{"compound": "NbSi3C4(11-20) slab", "space_group": "P3m1", "system": "slab thickness = 7.8 Å", "method": "PBEsol", "electronic density of states near the Fermi level (within about 0.2 eV) [states/eV per atom]": 0.186}
{"compound": "MgAg2(110) slab", "space_group": "C2/m", "system": "slab thickness = 8.9 Å", "method": "LDA", "remark": "doubtful", "electronic density of states near the Fermi level (within about 0.2 eV) [states/eV per atom]": 0.323}
{"compound": "TaSnSe4", "space_group": "P2/m", "system": "sheet, layer count 2", "method": "PBE", "electronic density of states near the Fermi level (within about 0.2 eV) [states/eV per atom]": 0.394}
{"compound": "TiCoSi(100) slab", "space_group": "Pnma", "system": "slab thickness = 12.1 Å", "method": "r2SCAN", "electronic density of states near the Fermi level (within about 0.2 eV) [states/eV per atom]": 0.828}
{"compound": "CoCuGa3", "space_group": "P3m1", "method": "PBEsol", "electronic density of states near the Fermi level (within about 0.2 eV) [states/eV per atom]": 0.305}
{"compound": "Fe2Co2PtNi(010) slab", "space_group": "Amm2", "system": "slab thickness = 7.3 Å", "method": "PBEsol", "electronic density of states near the Fermi level (within about 0.2 eV) [states/eV per atom]": 1.042, "spin polarization around the Fermi energy [%]": -65.38, "largest local magnetic moment (spin contribution) [μB]": 2.938}
{"compound": "PtSeTe", "space_group": "P3m1", "method": "PBE", "electronic density of states near the Fermi level (within about 0.2 eV) [states/eV per atom]": 0.323}
{"compound": "CuAl2-type CrSb2", "measured": "CrSb2 (marcasite, Pnnm): ordered moment 1.94 μB (for Cr, neutron diffraction)", "method": "LDA", "electronic density of states near the Fermi level (within about 0.2 eV) [states/eV per atom]": 0.659, "spin polarization around the Fermi energy [%]": 23.85, "largest local magnetic moment (spin contribution) [μB]": 2.011}
{"compound": "PtPd3Ni2Si3(010) slab", "space_group": "Amm2", "system": "slab thickness = 15.9 Å", "method": "PBEsol", "electronic density of states near the Fermi level (within about 0.2 eV) [states/eV per atom]": 0.290}
{"compound": "Ti2CN(001) slab", "space_group": "Pmmn", "system": "slab thickness = 18.1 Å", "method": "PBE", "electronic density of states near the Fermi level (within about 0.2 eV) [states/eV per atom]": 0.330}
{"compound": "ScTaPt2(010) slab", "space_group": "Amm2", "system": "slab thickness = 8.7 Å", "method": "PBEsol", "electronic density of states near the Fermi level (within about 0.2 eV) [states/eV per atom]": 0.452}
{"compound": "MoRuGe2", "space_group": "P21", "method": "LDA", "electronic density of states near the Fermi level (within about 0.2 eV) [states/eV per atom]": 0.649}
{"compound": "fcc Cu(110) slab", "system": "slab thickness = 6.3 Å", "method": "revPBE", "remark": "doubtful", "electronic density of states near the Fermi level (within about 0.2 eV) [states/eV per atom]": 0.359}
{"compound": "Ta2PdS6", "space_group": "C2/m", "system": "sheet, 1 ML", "method": "WC", "electronic density of states near the Fermi level (within about 0.2 eV) [states/eV per atom]": 0.159}
{"compound": "Sn2Si3CGe4(010) slab", "space_group": "Imm2", "system": "slab thickness = 4.0 Å", "method": "PBEsol", "remark": "doubtful", "electronic density of states near the Fermi level (within about 0.2 eV) [states/eV per atom]": 0.349}
{"compound": "Mn2SbBi(11-20) slab", "space_group": "P-6m2", "system": "slab thickness = 8.4 Å", "method": "PW91", "electronic density of states near the Fermi level (within about 0.2 eV) [states/eV per atom]": 0.572, "spin polarization around the Fermi energy [%]": -11.09, "largest local magnetic moment (spin contribution) [μB]": 3.610}
{"compound": "InAl3(0001) slab", "space_group": "P63/mmc", "system": "slab thickness = 7.7 Å", "method": "PBE", "remark": "doubtful", "electronic density of states near the Fermi level (within about 0.2 eV) [states/eV per atom]": 0.537}
{"compound": "Fe4Ni", "space_group": "I4/m", "method": "r2SCAN", "electronic density of states near the Fermi level (within about 0.2 eV) [states/eV per atom]": 0.615, "spin polarization around the Fermi energy [%]": -59.99, "largest local magnetic moment (spin contribution) [μB]": 2.744}
{"compound": "PdSe2", "space_group": "Pa-3", "system": "(110) surface, 4.4 Å film", "method": "LDA", "electronic density of states near the Fermi level (within about 0.2 eV) [states/eV per atom]": 0.627}
{"compound": "orthorhombic RuB2(100) slab", "system": "slab thickness = 5.7 Å", "method": "optB88-vdW", "electronic density of states near the Fermi level (within about 0.2 eV) [states/eV per atom]": 0.363}
{"compound": "RuNi2Si6", "space_group": "I4/mmm", "method": "PBE", "electronic density of states near the Fermi level (within about 0.2 eV) [states/eV per atom]": 0.305, "G_Hill [GPa]": 46.17, "VRH-averaged elastic modulus E [GPa]": 125.9, "C11 [GPa]": 211.7, "C12 [GPa]": 97.52, "C13 [GPa]": 143.4}
{"compound": "NiCu2", "space_group": "C2/m", "system": "(100) surface, 7.6 Å film", "method": "LDA", "electronic density of states near the Fermi level (within about 0.2 eV) [states/eV per atom]": 1.037}
{"compound": "MoWSi4", "space_group": "Cmmm", "method": "optB86b-vdW", "remark": "doubtful", "electronic density of states near the Fermi level (within about 0.2 eV) [states/eV per atom]": 0.084}
{"compound": "rutile VO2", "space_group": "P42/mnm", "method": "r2SCAN", "electronic density of states near the Fermi level (within about 0.2 eV) [states/eV per atom]": 0.436, "spin polarization around the Fermi energy [%]": 100, "largest local magnetic moment (spin contribution) [μB]": 1.108}
{"compound": "MnBi", "system": "(10-10) film, approximately 11 Å thick", "method": "WC", "electronic density of states near the Fermi level (within about 0.2 eV) [states/eV per atom]": 0.518, "spin polarization around the Fermi energy [%]": -1.53, "largest local magnetic moment (spin contribution) [μB]": 3.532}
{"compound": "HfNiSi2", "space_group": "Pmn21", "method": "PBE", "electronic density of states near the Fermi level (within about 0.2 eV) [states/eV per atom]": 0.273}
{"compound": "NiSi2P3", "system": "(010) film, thickness: approx. 11 Å, indexing: ordered cell", "method": "LDA", "electronic density of states near the Fermi level (within about 0.2 eV) [states/eV per atom]": 0.433}
{"compound": "NiAgIn", "space_group": "P3m1", "system": "(11-20) surface, 8.9 Å film", "method": "LDA", "electronic density of states near the Fermi level (within about 0.2 eV) [states/eV per atom]": 0.530}
{"compound": "BiTaSe4", "space_group": "Cm", "system": "sheet, 1 layer", "method": "PBE", "electronic density of states near the Fermi level (within about 0.2 eV) [states/eV per atom]": 0.272}
{"compound": "BaSn(100) slab", "space_group": "Cmcm", "system": "slab thickness = 10.7 Å", "method": "PBEsol", "electronic density of states near the Fermi level (within about 0.2 eV) [states/eV per atom]": 0.961}
{"compound": "TiWNi4(100) slab", "space_group": "C2/m", "system": "slab thickness = 15.7 Å", "method": "WC", "electronic density of states near the Fermi level (within about 0.2 eV) [states/eV per atom]": 0.856}
{"compound": "rock-salt CdO(001) slab", "system": "slab thickness = 16.3 Å", "method": "WC", "electronic density of states near the Fermi level (within about 0.2 eV) [states/eV per atom]": 0.047}